Computed values

With r2SCAN+D4, we obtain for a nanosheet of CaFAt [#129] (3-layer stack) an electron affinity of 2.2 eV. With PBEsol, we obtain for C substituting for N (site 2 of 4) in Ga2Al5N7 [Imm2] (7.14% C) (remark: doubtful: the cell isn't fully relaxed) a net spin moment of the cell of 0.875 μB and a largest spin moment on one atom of 0.332 μB. With PBEsol, we obtain for Ge substituting for As (site 1 of 2) in Sc6P2As3Sb [P-1] (1 in 9) a density of states within about 0.4 eV of the Fermi level of 0.208 states/eV per atom. Calculations on a neutral missing Ti atom (VTi) (site 1 of 3) in Ti5C3P2 [#166] (supercell of 40 atoms) with r2SCAN yield a density of states within about 0.4 eV of the Fermi level of 0.389 states/eV per atom. Calculations on a film with its surfaces parallel to the (001) planes of Al2NiSc (around 13 angstroms thick, outermost aluminum swapped out for gallium) with PBEsol yield a mean distance to the nearest neighbour of 2.471 Å, a height between the outermost atoms of 12.27 Å and a distance from a replaced site to the nearest atom of the rest of the film of 2.430 Å. With r2SCAN, we obtain for a substitutional Lu impurity at the Au site (Lu_Au) in A15 AuV3 (on 1 of 8 sublattice sites) a substitution energy of 2.2 eV. With SevenNet-0 (machine-learned potential), we obtain for a (10-10)-oriented surface of Al2Pd4Mg3 [#164] (film thickness 11.3 Å) a surface energy of 1.2 J/m². Calculations on a (100)-oriented surface of HgCd4O5 [#12] (film thickness 9.6 Å) with HSE06 (remark: doubtful) yield an electron affinity of 4.9 eV. Calculations on a substitutional Al impurity at the Sn site (AlSn) (site 2 of 2) in Sn4Ca3SrO12 [#6] (on 1 of 8 sublattice sites) with vdW-DF2 yield a net spin moment of the cell of 1 μB and a largest spin moment on one atom of 0.306 μB. With MACE-MPA-0+D3(BJ) (machine-learned potential), we obtain for a (100)-oriented surface of NbEuNaKO5 [#129] (film thickness 8.5 Å) a surface energy of 1.0 J/m². Calculations on a substitutional Cd impurity at the Mg site (CdMg) (12-fold site) in Al2Mg6Ba [#123] (on 1 of 48 sublattice sites) with HSE06 yield a density of states within about 0.4 eV of the Fermi level of 0.370 states/eV per atom. With PBEsol, we obtain for InLaMgSr [#216] a lowest optical phonon at the zone centre (negative if imaginary) of 90.31 cm⁻¹. With r2SCAN, we obtain for the (100) surface of TiPd5Cu2 [I4/mmm] (9.8 Å film) a mean distance to the nearest neighbour of 2.591 Å, a distance between the film's outermost nuclei of 8.008 Å and a shortest distance between two atoms of 2.529 Å. Calculations on a neutral Mo-on-Se antisite (next to 2 Mo and 1 Nb) in NbMoS2Se2 [P-1] (24-atom cell) with optB88-vdW yield a density of states within about 0.4 eV of the Fermi level of 0.430 states/eV per atom. Calculations on a (100)-oriented surface of ZnHg2STe2 [#119] (film thickness 8.7 Å) with PET-OMAD-S+D3(BJ) (machine-learned potential) yield a surface energy of 0.4 J/m². With LDA, we obtain for Ge substituting for As (site 1 of 3) in In2Ga4As5Sb [C2] (1 in 10) (remark: doubtful: it includes the strain energy of another functional's geometry) a substitution energy of 1.0 eV. Calculations on a sheet of W2S3Te [P2/m] (1 layer) with rev-vdW-DF2 yield a hole mass (harmonic mean over directions) of 2.692 m_e. With TM, we obtain for SrAuBi [F-43m] a volume of 30 Å³ per atom. In the lab, SrAuBi (P63/mmc) shows a volume of 28.80 Å³/atom (diffraction). Calculations on Ga2SSeTe [#8] with GW (G0W0 from r2SCAN) yield a theoretical band gap of 1.8 eV. With LDA, we obtain for a (010)-oriented surface of Fe2CuS3 [#62] (film thickness 9.6 Å) a work function of 5.1 eV. Calculations on PbSn3In2Fe6 [#44] with r2SCAN+rVV10 (remark: not the ground state; doubtful: it includes the strain energy of another functional's geometry) yield a formation energy of 0.1 eV per atom. With PBEsol, we obtain for a (001)-oriented surface of In2NiCa [#63] (film thickness 7.5 Å) (remark: doubtful) a density of states within about 0.2 eV of the Fermi level of 0.639 states/eV per atom. With HSE06, we obtain for a (010)-oriented surface of Ni2Nb2GeSi [#26] (film thickness 14.2 Å) a work function of 4.1 eV. With r2SCAN, we obtain for a (100)-oriented surface of TiHf2C2 [#12] (film thickness 9.5 Å) a mean distance to the nearest neighbour of 2.120 Å, a distance between the film's outermost nuclei of 7.971 Å and a shortest distance between two atoms of 1.976 Å.